First-principles data

Within r2SCAN+D3(BJ), C8H20AsLiO4 [No. 15] (at 6 GPa) is found to have a volume of 6.9 Å³/atom.
Within DFT (r2SCAN), Pb3Mg3S2Se4 [No. 164] is found to have a volume of 24.0 Å³/atom.
VNbFe4 [No. 216] was studied in rMS-RPBEl (remark: doubtful), where its volume equals 12.6 Å³/atom.
Within DFT (r2SCAN), Ti3IrPt2Si3 [P3m1] is found to have a volume of 17.1 Å³/atom.
CaSeO3 [No. 14] was studied in MACE-MPA-0 (machine-learned potential), where its volume equals 15.1 Å³/atom.
Measurements on unstrained BaBiO3 (R-3) find a volume of 16.58 Å³/atom (diffraction). Within CHGNet 0.3.0 (machine-learned potential), rhombohedral BaBiO3 [No. 148] (-3% uniaxial strain along [0001]) is found to have a volume of 17.0 Å³/atom.
Within DFT (r2SCAN), Ti8SiC3 [No. 166] (-1.2% biaxial strain in the (10-10) plane) is found to have a volume of 14.6 Å³/atom.
NbSn2S3Te2Se [No. 8] was studied in rev-vdW-DF2, where its volume equals 26.2 Å³/atom.
Within GAM, Nb8Re [No. 139] (at 16 GPa) is found to have a volume of 16.5 Å³/atom.
SnSi4CGe4 [No. 119] was studied in GFN1-xTB (tight binding), where its volume equals 20.9 Å³/atom.
Within hybrid DFT (HSE06), Ag2CdPbS3Te [Cm] is found to have a volume of 27.5 Å³/atom.
Within DFT (r2SCAN), Ni2CoGaO6 [R3] is found to have a volume of 9.0 Å³/atom.
Within PET-OMat-S (machine-learned potential), ZnPb4Te2Se3 [No. 8] is found to have a volume of 31.1 Å³/atom.
Within hybrid DFT (HSE06), ordered Sc0.25Ga0.25Al0.5N [No. 6] (Pm order with 62% unlike pairs) is found to have a volume of 11.5 Å³/atom.
MnBSn [No. 11] was studied in HISS, where its volume equals 12.7 Å³/atom.
Within MACE-MPA-0 (machine-learned potential), ordered Sn0.5Ge0.5Se0.5Te0.5 [No. 160] (-2% biaxial strain in the (10-10) plane) is found to have a volume of 28.0 Å³/atom.